Simulation summary

Nb₄CoRh₃ (space group Fmm2, #42)
functional: HSE12s+SOC
calculated band gap: 0.00 eV

211 MAX phase Hf₂AlC (10-10), 8.4 Å thin film
functional: DFT-PBEsol
calculated band gap: 0.00 eV

VW₄Si₁₀ (space group Fmmm, #69)
functional: hybrid DFT (HSE06)
calculated band gap: 0.00 eV

NbPd₂Al₃ (101) (space group P4/mmm, #123), 14.1 Å thin film
functional: hybrid DFT (HSE06)
calculated band gap: 0.00 eV

nickel monotelluride (space group I4/m, #87)
functional: PBEsol+DMFT
calculated band gap: 0.00 eV

CaPtP (space group P213), (001) surface, 9.3 Å film
functional: hybrid DFT (HSE06)
calculated band gap: 0.00 eV

BaBi₂O₆ (11-20) (space group P-31m, #162), 5.6 Å thin film
functional: hybrid DFT (HSE06)
calculated band gap: 2.90 eV
lab value: bulk BaBi2O6 (P-31m): optical gap 2.6 eV (diffuse reflectance)

Cr₃MoB₄ (space group Cm, #8)
functional: OFR2
calculated band gap: 0.00 eV

RbScTe₂ (11-20) (space group R-3m, #166), 8.5 Å thin film
functional: r2SCAN+D3(BJ)-ATM
calculated band gap: 1.62 eV

MgHf₂Ir₃ (101) (space group P4/mmm, #123), 9.0 Å thin film
functional: DFT-PBEsol
calculated band gap: 0.00 eV

BiTeS (001) (space group C2/m, #12), 5.6 Å thin film
functional: hybrid DFT (HSE06)
calculated band gap: 1.50 eV

PtNiZn3 (space group C2/c), (001) surface, 6.4 Å film
functional: DFT (r2SCAN)
calculated band gap: 0.00 eV

Co₃Cu₄ (11-20) (space group R3m, #160), 5.0 Å thin film
functional: r2SCAN+rVV10
calculated band gap: 0.00 eV

Y₃RhNi (010) (space group P2₁/m, #11), 7.9 Å thin film
functional: HISS
calculated band gap: 0.00 eV

SrNi₂P₂ (space group I4/mmm, #139)
functional: HISS
calculated band gap: 0.00 eV
lab value: SrNi2P2 (Immm): band gap 0 eV (a metal, no gap)

As2Se3 (space group P-3m1), sheet, 2 layers
functional: evGW0@PBEsol
calculated band gap: 0.95 eV
lab value: bulk As2Se3 (amorphous): optical gap 1.76 eV (Tauc plot)

Hf₂MoSi₂ (space group P4/mbm, #127)
functional: DFT (LDA)
calculated band gap: 0.00 eV

Sc₃Rh₂ (0001) (space group P-3m1, #164), 16.6 Å thin film
functional: DFT (r2SCAN)
calculated band gap: 0.00 eV

CoNi2Al2, (001) film, about 7 Å thick (on the ordered crystal's own axes), with Cu for the outermost Ni
functional: DFT (r2SCAN)
calculated band gap: 0.00 eV

Y₆Zn₃SiGe₂ (space group C2/m, #12)
functional: DFT (r2SCAN)
calculated band gap: 0.00 eV

platinum digermanide (space group Pnnm, #58)
functional: DFT (r2SCAN)
calculated band gap: 0.00 eV
lab value: band gap 0 eV (metallic, no gap)

MoCr₄ (100) (space group I4/m, #87), 9.7 Å thin film
functional: hybrid DFT (HSE06)
calculated band gap: 0.00 eV

N-phase sodium metaniobate
functional: evGW0@r2SCAN
calculated band gap: 4.68 eV
lab value: NaNbO3 (Pbcm): optical gap 3.5 eV (at an unstated temperature, by electron energy-loss spectroscopy, on a polycrystal)

Fe4CoGa (space group P4/mmm)
functional: hybrid DFT (HSE06)
calculated band gap: 0.00 eV